Simulation summary

With DFT (r2SCAN), we obtain for GeSi3O8 (Cmmm) (-0.75% uniaxial strain along [010]) a calculated band gap of 4.41 eV.
As measured, CsPbBr1.5Cl1.5 (alloy, Pnma) has a band gap of 2.6 eV (diffuse reflectance). Calculations on Cs<sub>2</sub>Pb<sub>2</sub>Cl<sub>3</sub>Br<sub>3</sub> (Pmmm) with DFT (PBEsol) yield a calculated band gap of 1.42 eV.
With DFT (PBE), we obtain for a 2D form of GaSbTe<sub>3</sub> a calculated band gap of 0.17 eV.
Experimentally, unstrained SiC (F-43m) has a band gap of 2.3 eV. Calculations on 3C-SiC (F-43m) (+2.4% uniaxial strain along [001]) with HSE06@PBE yield a calculated band gap of 2.09 eV.